DFT results

Compound, Space group, Functional, Theoretical Eg [eV], measured
hexagonal Ba2CuO2Cl, "P63mc, hexagonal", r²SCAN+rVV10, 2.64, -
příbramite (copper antimony diselenide), "Pnma, orthorhombic", r²SCAN+rVV10, 0.71, "optical gap 1.04 eV (taken as an indirect gap, at an unstated temperature, by diffuse reflectance, on a powder)"
NaAlS2, P43212, hybrid DFT (HSE06), 4.54, -
LiSbO3, R-3, DFT (r2SCAN), 3.80, -
orthorhombic CsBeF3, "Cmc21, orthorhombic", DD-r²SCANH with spin-orbit coupling, 12.62, -
fluoroperovskite TlCaF3, -, hybrid DFT (HSE06), 5.79, -
trigonal GaTeI, "P3m1, trigonal", hybrid DFT (HSE06), 1.73, -
orthorhombic Tl2BiF5, "Cmcm, orthorhombic", DFT (r2SCAN), 3.98, -
HfN2, P63/mmc, hybrid DFT (HSE06), 2.17, -
rhombohedral Ba3LaSb3, "R3c, rhombohedral", hybrid DFT (HSE06), 1.07, -
orthorhombic HgIBr (mercury(II) bromide iodide), "Cmc21, orthorhombic", r²SCAN+D4, 2.51, "HgIBr (alloy, Cmc21): band gap 2.7 eV (approximate absorption edge from UV-vis diffuse reflectance)"
trigonal BaGe2S5, "P31m, trigonal", r²SCANh, 2.61, -
tetragonal Ra2AcTaO6, "I4/m, tetragonal", r²SCANh, 4.85, -
triclinic Ba9Hf7O21(OH)4, "P1, triclinic", hybrid DFT (HSE06), 4.99, -
rhombohedral KMgScSe3, "R3m, rhombohedral", hybrid DFT (HSE06), 2.57, -
Mn3GeB, Pm-3m, DFT (r2SCAN), 0.00, -